r2SCAN+D3(BJ) gives CuCoCl3 in Cmc21 a mean atomic volume of 21 Å³/atom. r2SCAN+D3(BJ) predicts that CdRbCl₂Br in P4/mmm (-1% uniaxial strain along [001]) has a mean atomic volume of 29 Å³/atom. GGA-PBEsol predicts that SrCaPdNiAs4 in P1 (+0.5% uniaxial strain along [100]) has a mean atomic volume of 20 Å³/atom. HSE predicts that SnCo₄U in F4̄3m has a mean atomic volume of 13 Å³/atom. DFT-LDA predicts that antiperovskite SnBa₃O in Pm3̄m has a mean atomic volume of 30 Å³/atom. In experiments on it, the volume is 32.34 Å³/atom (diffraction). vdW-DF2 gives CdZrO3 in Pnma a mean atomic volume of 14 Å³/atom. GGA-PBEsol gives 9R Li in R3̄m a mean atomic volume of 20 Å³/atom. In experiments on it, the volume is 21.06 Å³/atom (20 K, diffraction). r²SCAN predicts that WAs2 in Cmc21 (-1.5% uniaxial strain along [001]) has a mean atomic volume of 17 Å³/atom.